Computed values

r2SCAN+rVV10 run on isolated slab with 12 metal-atom layers built from bulk ferroelectric Pca21 HfO2 in the (101) orientation, bulk P ∥ c, clean slab (remark: not checked against measurements; it may have no barrier to the lower form; only metastable) finished: cation-plane spacing d(1–2), numbered inwards from the face at the positive end of the polarisation = 1.358 Å, cation-plane spacing d(2–3), numbered inwards from the face at the positive end of the polarisation = 2.025 Å, cation-plane spacing d(3–4), numbered inwards from the face at the positive end of the polarisation = 1.760 Å, cation-plane spacing d(4–5), numbered inwards from the face at the positive end of the polarisation = 1.846 Å, cation-plane spacing d(5–6), numbered inwards from the face at the positive end of the polarisation = 1.831 Å, cation-plane spacing d(6–7), numbered inwards from the face at the positive end of the polarisation = 1.839 Å
rev-vdW-DF2 run on subsurface O_i in Ru(0001), O: 1.7 at./nm², strongest-binding site ≤ 2.15 Å deep finished: maximum relaxation distance of any host atom = 0.75 Å, host strain energy E_strain = 2.30 eV
PBEsol ΔSCF on r2SCAN+rVV10 geometries run on clean (10-10) surface of GaN, C atom (in C2H6N; bonded to 3 H and N; one of 2 alike) of the adsorbed product of the step Hf(NMe2)4 → Hf(NMe2)3* + NMe2*, surface concentration Γ = 1.01 nm⁻² (remark: its lab check passed, but had no case like this; the product may have lower forms) finished: E_B(C 1s) (adsorbate-free surface E_vac = 0, calibrated to one experimental line) = 290.33 eV
HSE06 ΔSCF on r2SCAN+rVV10 geometries run on clean (110) surface of GaAs, C atom (bonded to H and 2 C; one of 3 alike) of intact adsorbed pyridine, surface concentration Γ = 0.74 nm⁻² (remark: its lab check passed, but had no case like this; less sure, as electrons probably drifted into a level that the hole pulls down) finished: E_B(C 1s) (adsorbate-free surface E_vac = 0, calibrated to one experimental line) = 290.47 eV
r²SCAN run on Rh4Pb5 (No. 69), lattice parameters a < b < c finished: lattice parameter a = 5.779 Å, unit cell dimension b = 9.892 Å, lattice constant c = 26.710 Å [experiment: a = 5.711, b = 9.84, c = 26.51 Å (diffraction, on the paper's own axes)]
ωB97M-V/C-PCM//B3LYP-D4 run on OH⁻-mediated Si–O bond scission in the SiO2 model cluster Si(OSiH3)(OH)F-OSiH3 in water, associative attack at 1 molar etchant, with 3 more water molecules included explicitly (remark: this method missed its lab check) finished: effective activation Gibbs energy at 25 °C (maximum rise above the lowest preceding minimum, reactants included) = 53.9 kJ/mol, log₁₀(k_TST/s⁻¹) per bond (25 °C, [etchant] = 1 M) = 3.3
transition-state theory on rev-vdW-DF2//r2SCAN+rVV10 run on amorphous SiO2 with 4.1 OH per nm², methoxo(methyl)bis(methylcyclopentadienyl)hafnium adsorbed, 1.45 nm² cell (remark: not checked against measurements; one patch of a glass that a learned potential made; the reference surface relaxed to a lower form; the slab has a lower form) finished: Arrhenius activation energy of molecular desorption at 250 °C = 1.36 eV, base-10 logarithm of the rate constant for desorption of the intact molecule in s⁻¹ at 150 °C = 3.8, base-10 logarithm of the rate constant for desorption of the intact molecule in s⁻¹ at 250 °C = 6.9, base-10 logarithm of the rate constant for desorption of the intact molecule in s⁻¹ at 350 °C = 9.0, base-10 logarithm of the rate constant for desorption of the intact molecule in s⁻¹ at 450 °C = 10.5
PBE0-D3(BJ)//ωB97X-D3(BJ) run on electron-impact dissociative attachment of MoCl5(OH) gas forming MoCl4(OH) and Cl⁻ (remark: not checked against measurements) finished: minimum energy thermochemically required for the reaction at 0 K = -2.24 eV
r²SCAN run on O vacancy near the amorphous Al2O3/amorphous InGaZnO4 interface, 1.4 Å into the amorphous Al2O3 from interface 2, total charge +2, reaction: H in the O vacancy + H on a nearby anion → the vacancy + H2 (remark: one path at one site in one model; the end differs between HSE06 and r2SCAN; not checked against measurements) finished: reverse reaction barrier = 0.84 eV
r²SCAN run on Mn solute at the Σ9(221)[1-10] STGB in fcc Ir, 1 solute atom per 0.89 nm² (remark: not checked against measurements) finished: surface binding energy of the solute relative to a substitutional site in bulk Ir, negative for binding, at the most stable site on either fracture surface = -0.58 eV
optB88-vdW//rev-vdW-DF2 run on MoF4/Mo(110) adsorption system (remark: the same calculation in rev-vdW-DF2 missed its lab check) finished: adsorption energy, with more negative values meaning stronger binding = -4.35 eV, formation energy, ΔE_form, using solid Mo, HF gas and H2 gas as references = -4.37 eV
r2SCAN-D4//ωB97X-D3(BJ) run on Cl⁻ + PdCl⁺ ion-pair channel of gas-phase PdCl2 under electron impact (remark: not checked against measurements) finished: minimum energy thermochemically required for the reaction at 0 K = 8.70 eV
B2GP-PLYP-D3(BJ)//ωB97X-D3(BJ) run on gas-phase dissociative electron attachment e⁻ + VO(OiPr) → VO⁻ + OiPr (remark: not checked against measurements; spin-contaminated) finished: minimum energy thermochemically required for the reaction at 0 K = 3.12 eV
PBEsol run on Co (No. 194), free-standing 0.93 nm diameter [10-10] nanowire, 28 atoms/cell (remark: this method missed its lab check on elements' work functions) finished: work function = 4.47 eV
HSE06 run on bixbyite In2O3, In monovacancy neighboring F replacing O (V(In)–F(O)), charge -1, spin 1/2, on the In site with 6 O at a mean 2.19 Å, about C1 symmetry, nucleus: In with 6 O at 2.13 to 2.26 Å, 4.76 Å from the atom with the most spin (remark: this charge is never the stable one; the isotropic part lacks core polarization) finished: smallest-magnitude principal value of the ¹¹⁵In hyperfine tensor = -22.1 MHz, indium-115 hyperfine tensor eigenvalue with the second-largest absolute value = -26.5 MHz, ¹¹⁵In hyperfine A-tensor eigenvalue with the largest absolute value = -26.7 MHz
RPBE//rev-vdW-DF2 run on adlayer of Me-amd on Ru/Si-terminated CsCl-type RuSi(110), 0.97 nm² cell, Me-amd: N,N'-dimethylacetamidinate (remark: not checked against measurements) finished: ΔE_f per adsorbate at θ = 1.0 nm⁻² (ref. CH4(g), NH3(g), H2(g)) = 5.22 eV, ΔE_f per adsorbate at θ = 2.1 nm⁻² (ref. CH4(g), NH3(g), H2(g)) = 5.32 eV, ΔE_f per adsorbate at θ = 3.1 nm⁻² (ref. CH4(g), NH3(g), H2(g)) = 5.65 eV, ΔE_f per adsorbate at θ = 4.1 nm⁻² (ref. CH4(g), NH3(g), H2(g)) = 6.62 eV
CCSD(T)//ωB97X-D3(BJ) run on appearance of Cl⁺ from gaseous ZrCl3(OSiH3) under electron impact (co-products: ZrCl2(OSiH3) + 2 e⁻) (remark: not checked against measurements) finished: minimum energy thermochemically required for the reaction at 0 K = 17.88 eV
HSE06 on r2SCAN geometries run on amorphous In-Ga-Zn-O (In:Ga:Zn = 1:1:2), O atom (bonded to 2 In and 2 Zn at 1.92 to 2.30 Å), quenched, defect-free, sample ID 6 (remark: such values missed their lab check; a learned potential made the glass) finished: ¹⁷O quadrupole coupling C_Q (eQV_zz/h) = -2.45 MHz
rev-vdW-DF2 on r2SCAN+rVV10 geometries run on Si32C16O48H32 model of organosilicate glass (SiCOH) in which one bridge in four is CH2, one triplet O2 molecule (remark: not checked against measurements; the glass is a bond-switching model; the search can miss sites where the gas takes an electron or reacts) finished: dissolution energy at the most favourable site (referenced to the free gas, negative for binding, 5-cell median) = -0.25 eV
r2SCAN+rVV10 run on hydrogenated amorphous silicon carbon nitride (SiCN:H) with 21 at.% H (model composition Si46N32C26H28), reaction Si-N + HF → Si-F + H-N of one molecule with one Si-N bond, cleavage of one typical 1.73 Å bond between the attacked Si (bonded to 2 N, 2 C) and N (bonded to 3 Si, at 121° and 122° to the cleaved bond) (remark: not checked against measurements; the glass is a bond-switching model; this glass's gap and easiest reactions may be those of defects) finished: relative energy ΔE of the reactant complex (free gas + empty glass = 0) = -0.40 eV
rev-vdW-DF2 run on Mo(CH3C(CH2)(CH3)N)((CH3)3CN)(N(CH3)2)2 adsorbed on Mo/N-terminated β-Mo2N(001) finished: net charge of the adsorbed species by Bader analysis = -1.75 e, Δφ on adsorption at 1.62 nm² per adsorbate = -0.80 eV, ω_max of the adsorbate (harmonic) = 3171 1/cm
ωB97X-D3(BJ) run on gaseous GeBr2I⁻, singlet, anion of: dibromoiodogermyl radical finished: harmonic vibrational frequency of mode 1 of 6 (ascending order) = 69 1/cm, harmonic vibrational frequency of mode 2 of 6 (ascending order) = 74 1/cm, harmonic vibrational frequency of mode 3 of 6 (ascending order) = 99 1/cm, harmonic vibrational frequency of mode 4 of 6 (ascending order) = 206 1/cm, harmonic vibrational frequency of mode 5 of 6 (ascending order) = 235 1/cm, harmonic vibrational frequency of mode 6 of 6 (ascending order) = 253 1/cm
LDA run on bilayer of MoSSe (S-Mo-Se from the bottom) sliding from AbA BcB to AbA CaC stacking, site order: bottom to top, uppercase = anion (remark: not checked against measurements) finished: peak interlayer shear stress (out of AbA BcB stacking) = 771 MPa
r2SCAN+rVV10 with HSE06 band edges run on 3R-MoS2 (R3m), B on S's site, on the 3a site with 3 Mo neighbours at a mean 2.40 Å finished: highest stable charge q = 0.00 e, lowest stable charge state q = -1 e
r²SCAN run on LaIn3 (Pm-3m), r2SCAN structure finished: ρ₀λ figure of merit in the constant-mean-free-path approximation = 12.3 ×10⁻¹⁶ Ω m²
RPBE run on missing O atom near the interface of an Al2O3 film on Al0.25Ga0.75N(0001), 0.8 Å into the amorphous Al2O3 from interface 1, the Ga face, (0001), of Al0.25Ga0.75N against Al2O3, total charge 0, reaction: the O vacancy + H2 → 2 H on its cations (remark: one path at one site in one model; an end point may not be fully relaxed; the path dips below its end; the products have a lower arrangement; not checked against measurements) finished: ΔE_rxn = -0.09 eV
LDA run on wurtzite ZnO with Mg on 50% of the cation sites, (0001) film at -1% biaxial strain, one quasi-random Zn24Mg24O48 cell (remark: not checked against measurements) finished: lattice parameter a = 3.183 Å, c = 5.150 Å
rev-vdW-DF2 run on clean 2×1-reconstructed Si(001) surface, band of the Ge-Si stretch of SiH3 bonded to Ge (mixed with the motion of the slab's own bonds; one mode per cell) at the reacting site after the step SiH4(g) → SiH3* + H* (at neighbouring atoms of two dimers in one row (bare Si and bare Ge)), 2.4 nm² supercell (remark: the product may have lower forms) finished: harmonic wavenumber = 337 1/cm
PBEsol run on C (Fd-3m), interstitial N, neutral, 1 unpaired electron (remark: from a small supercell, whose images affect the defect strongly) finished: minimum nitrogen–carbon separation r_min = 1.27 Å, bond-stretching force constant k between N and its nearest C neighbor = 65.0 eV/Å², distance from N to each of its 2nd to 3rd closest C neighbors = 1.38 Å, bond-stretching force constant between nitrogen and each of its 2nd to 3rd closest carbon atoms = 30.4 eV/Å²
r²SCAN run on bcc Mo(110) / Pnma Ru2Si(010) junction, lower crystal first, 11:2 ratio of surface cells, max. strain 0.4%, 6° between close-packed directions of adjacent crystals (remark: this method missed its lab check; an idealized interface; it has moments that may be an artifact) finished: work of adhesion between the lower Mo and the upper Ru2Si = 4.50 J m-2
PBEsol run on MoSi2, step along [001] on the (110) surface, C11b structure, unreconstructed, one layer high, from the vicinal (320) surface with terraces 11.3 Å wide (remark: such dipoles came out smaller than the few measured ones) finished: step dipole moment per repeat unit (positive when it reduces the work function) = -0.514 D
a collision-limit estimate on ωB97M-V//PBE0-D3(BJ) run on gas-phase reaction GaEt3(SMe2) → GaEt3 + Me2S (remark: not checked against measurements; at the collision or kT/h limit) finished: upper limit of log10 k∞ (k∞ in s⁻¹) at 300 °C = 13.1